DFT results

Compound, Space group, System, Method, Remark, Result, observed
IrMgLaO6, P312, -, r2SCAN meta-GGA, "has imaginary modes; may be too low, without LO-TO splitting", highest phonon frequency 759 cm-1, -
Pt2ZnNa2O6, C2/m, absolute temperature 300 K, r2SCAN meta-GGA, -, median speed (heat carriers along the worst direction) 1.7 km/s; median lifetime (heat carriers along the worst direction) 15 ps, -
akimotoite (MgSiO3), R-3, -, HSE06 hybrid DFT, -, electronic permittivity 2.97; refractive index 1.72; birefringence 0.028; reflectance below the gap 0.071; electronic polarisability 4.15 Å³ per formula unit, "MgSiO3 (Pbca): electronic permittivity 2.76 (along a, 60 K, polarised infrared reflectance); MgSiO3 (clinoenstatite, P21/c): refractive index 1.654 (at 589 nm); MgSiO3 (enstatite, Pbca): size of the birefringence 0.01 (at 589 nm)"
Sn4SeS5, C2/m, absolute temperature 300 K, r²SCAN+rVV10, -, cubic forces at classical thermal displacements percent of harmonic 22; four phonon percent of heat carrying phonons scattering 7; tunnelling percent of conductivity 13, -